## Al4Sb3As [P-43m], Ge atom occupying a Sb lattice site, 1 in 12
PBEsol results
substitution energy E_sub: 0.75 eV

## CsCl-type RuAl
PBE results
remark: doubtful: it includes the strain energy of another functional's geometry
formation energy per atom: -0.64 eV/atom
expt.: formation enthalpy = -109 kJ/mol (calorimetry)

## InGaAsBi [R3m], (11-20) facet, 11.0 Å film
r2SCAN results
surface energy σ: 0.46 J m-2

## Mo4SSe7 [Cm]
PBEsol results
hole effective mass mh* harmonically averaged over directions: 0.898 m₀

## NaAlGe [P4/nmm], (100) surface, 8.3 Å film
PBEsol results
surface energy σ: 0.64 J m-2

## WMo3 [P4/mmm], (1 1 0) facet, 4.4 Å film
EAM (force field) results
surface energy σ: 2.27 J m-2

## TiNbCoRu [Imma]
r2SCAN results
magnetic moment: 0.44 Bohr magnetons per atom

## Hf3ZrN4 [Pm-3m]
PBEsol results
K0: 288 GPa

## IrNiSi2 [Pmc2_1], (0 1 0) facet, 17.9 Å film
PBE results
average nearest-neighbour interatomic distance: 2.334 Å
z_max − z_min of the slab's atomic positions: 16.80 Å
closest atom–atom distance: 2.312 Å

## Sn4S5Te3 [R3m]
PBE results
density of electronic states g(E) within roughly 0.4 eV on either side of the Fermi level: 0.262 states/eV per atom
shear modulus (VRH average): 10.18 GPa
aggregate Young's modulus Y (VRH): 27.46 GPa
elastic stiffness c11: 43.51 GPa
elastic stiffness c12: 31.25 GPa
elastic stiffness c13: 17.96 GPa

## BiBr3 [C2/m], 2D sheet, 2 layers
rev-vdW-DF2 results
ionization potential: 7.25 eV

## ZnO
PBEsol results
cell length a: 3.230 Å
c: 5.214 Å
expt.: a = 3.25, c = 5.206 Å (wurtzite, powder, biosynthesised at pH 12, crystallite size about 15 nm, X-ray diffraction)

## vacancy-ordered double perovskite Rb2WCl6
PBEsol results
density of electronic states g(E) within roughly 0.2 eV on either side of the Fermi level: 1.137 states/eV per atom

## ilmenite MgSnO3, (0001) facet, 19.0 Å film
BLYP+D3(BJ) results
theoretical energy band gap: 2.66 eV
expt.: MgSnO3 (phase not stated): optical gap = 3.38 eV (film, direct allowed, spray-deposited from 1:1 Mg:Sn solution, annealed at 500 C, Tauc plot)

## BPC2, film with its surfaces parallel to the (110) planes, about 11 Å thick ({112} on the underlying tetragonal axes), with Ga for the outermost B
PBEsol results
theoretical energy band gap: 0.22 eV

## MgSn5O6 [Pm], 2D sheet, 2 layers
PBE+D3(BJ) results
average nearest-neighbour interatomic distance: 2.146 Å
vertical distance between the top and bottom atoms: 7.261 Å
average spacing between adjacent layers: 4.777 Å

## NiCu2 [Immm], (0 1 0) facet, 8.8 Å film
r2SCAN results
remark: doubtful: it includes the strain energy of another functional's geometry
surface energy σ: 2.03 J m-2

## half-Heusler ZrCoSb [F-43m], (110) surface, 10.8 Å film
r2SCAN results
surface energy σ: 1.86 J m-2

## Al2SeS, 2D sheet
PBEsol results
largest normal-mode wavenumber at the simulation cell's Brillouin-zone center: 486.8 1/cm

## ZrSn3Te8 [R-3m]
PBE results
density of electronic states g(E) within roughly 0.4 eV on either side of the Fermi level: 0.664 states/eV per atom

## BiSbS3 [Cm]
GLLB-SC results
conduction-band effective mass: 0.32 m₀

## Ba2AgSb [Fm-3m], (1 1 0) facet, 11.8 Å film
PBE results
average nearest-neighbour interatomic distance: 3.526 Å
z_max − z_min of the slab's atomic positions: 8.761 Å
closest atom–atom distance: 3.477 Å

## PrFe2GaSb [I4mm], (1 0 0) facet, 8.2 Å film
LDA results
remark: doubtful
density of electronic states g(E) within roughly 0.2 eV on either side of the Fermi level: 1.199 states/eV per atom

## Cu2GaBi [P-6m2], Pb atom occupying a Bi lattice site, 1 in 8
PBEsol results
substitution energy E_sub: 0.18 eV

## Li2TaNbO6 [R-3]
PBEsol results
formation energy per atom: -2.70 eV/atom

## Cs2HgO2 [I4/mmm], (1 1 0) facet, 12.8 Å film
PBE results
EA: 1.47 eV

## Mo2S3Se [Pm], 2D sheet, 2 layers
rVV10 results
cleaving energy: 0.48 J m-2

## Co2PdNiGe4 [Pm], Cu substituting for Co (6-fold site), 25% Cu
PBE results
density of electronic states g(E) within roughly 0.4 eV on either side of the Fermi level: 0.354 states/eV per atom

## low kalsilite (KAlSiO4), Sb atom occupying a Si lattice site, 1 in 6
PBEsol results
theoretical largest spacing between adjacent energy levels near the Fermi level: 2.275 eV
theoretical E_LUMO − E_HOMO: 0.498 eV

## TlIn3S4 [I-42m]
optB86b-vdW results
volume per atom: 25.2 Å³/atom

## PbClI [Pnma], S atom occupying a Cl lattice site, 1 in 8
PBE results
theoretical largest spacing between adjacent energy levels near the Fermi level: 2.518 eV
theoretical E_LUMO − E_HOMO: 0.000 eV

## LaCl3 [P-3], S atom occupying a Cl lattice site, 1 in 18
WC results
total spin moment per cell: 1 μ_B
maximum spin magnetic moment on a single atom: 0.788 μ_B